| formula | space group | system | observed | method | remark | result |
|---|---|---|---|---|---|---|
| Ni5Pd | Cmmm | - | - | r2SCAN | - | elongation of the equilibrium crystal shape 1; particle flatness (Wulff model) 1.04; surface energy weighted by Wulff facet area fractions 1.99 J/m^2; formation energy E$_{f}$ of 5 nm NPs 0.210 eV per atom; sphericity of the Wulff shape 0.92 |
| scandium monoxide | Pmmn, #59 | - | - | r2SCAN | - | elongation of the equilibrium crystal shape 1; particle flatness (Wulff model) 1.04; percentage of total facet area from the dominant form in the equilibrium morphology 52 %; surface energy weighted by Wulff facet area fractions 0.972 J/m^2; formation energy E$_{f}$ of 5 nm NPs -3.016 eV per atom; sphericity of the Wulff shape 0.86 |
| β-niobium oxynitride | - | - | NbON (P21/c): band gap = 2.1 eV (film) | HSE06 | - | calculated direct gap E$_{g}$^dir 2.89 eV; calculated E$_{g}$^SOC 2.76 eV |
| Sc$_{5}$As$_{2}$Te | Pnma, #62 | - | - | r2SCAN+rVV10 | - | formation energy per atom -1.1 eV per atom |
| antifluorite magnesium germanide | - | - | - | r2SCAN | - | average sound velocity v$_{m}$ 4.38 km s⁻¹; highest acoustic velocity v$_{max}$ over all propagation directions 6.31 km s⁻¹; speed of the slowest acoustic mode in its slowest direction 3.94 km s⁻¹; Z$_{ac}$ (polycrystalline) 19.5 MRayl; amorphous limit of the lattice thermal conductivity at room temperature from the Cahill model 0.90 W/(m K) |
| SrEu$_{7}$Er$_{8}$Te$_{16}$ | R$\bar{3}$m, #166 | - | - | r2SCAN+rVV10 | - | mass per unit volume 7.67 g/cm^3; decomposition energy (negative if stable) 6 meV per atom; DOS at E$_{F}$ 0.43 per eV per atom |
| AgZn$_{2}$Al (010) | Pmm2, #25 | - | - | r2SCAN | on the ZnAl side of (010), C next to Al, H to Al and Zn | adsorption energy ΔE$_{ads}$ of CH$_{4}$ dissociated into neighboring fragments, calculated with r2SCAN 0.82 eV |
| TaRh$_{7}$ | P4/mmm, #123 | - | - | r2SCAN | the magnetic order is undecided | maximum on-site magnetic moment 0.43 μB; saturation magnetic polarisation J$_{s}$ 0.10 T; absolute spin polarisation at the Fermi level 2 %; energetic preference for ferromagnetism over the lowest-lying alternative ordering -2.4 meV per magnetic atom |
| AgCdGaSe$_{3}$ (010) | Cm, #8 | - | - | r2SCAN | - | E$_{surf}$ 0.3 J/m^2 |
| ZnBeO$_{2}$ | Pna2$_{1}$, #33 | - | - | r2SCAN | - | mass per unit volume 4.89 g/cm^3; decomposition energy (negative if stable) 27 meV per atom; cohesive energy per atom 4.99 eV per atom |
| LiSc$_{3}$O$_{4}$ | Pm$\bar{3}$m, #221 | - | - | r2SCAN+rVV10 | - | shear elastic modulus 126 GPa; Young's modulus of elasticity 309 GPa |
| AgCu$_{2}$AsS$_{4}$ | I$\bar{4}$2m, #121 | interstitial lithium | - | the study of a defect (r2SCAN, against HSE06's band edges) | - | defect formation enthalpy at mid-gap E$_{F}$ under the growth conditions most favourable to the defect 1.16 eV; formation energy of the interstitial with the Fermi level at midgap, referenced to the pure element -1.21 eV |
| HfTaSe$_{4}$ | C2/m, #12 | - | - | r2SCAN | - | elongation of the equilibrium crystal shape 1.26; percentage of total facet area from the dominant form in the equilibrium morphology 81 % |
| Ca$_{2}$PbSnTe$_{4}$ | P4/mmm, #123 | - | - | r2SCAN+rVV10 | - | net magnetic moment μ 0.0 μB/atom |
| V$_{6}$RuGa | Pm$\bar{3}$, #200 | - | - | r2SCAN | - | K$_{0}$ 212 GPa |
| MoRu7 | P-6m2 | interstitial N | - | r2SCAN | - | binding energy for single-N insertion -1.09 eV; ΔV$_{rel}$(N_i) 7.6 Å^3; M$_{tot}$(host cell + one N atom) − M$_{tot}$(host cell) 0.00 μB |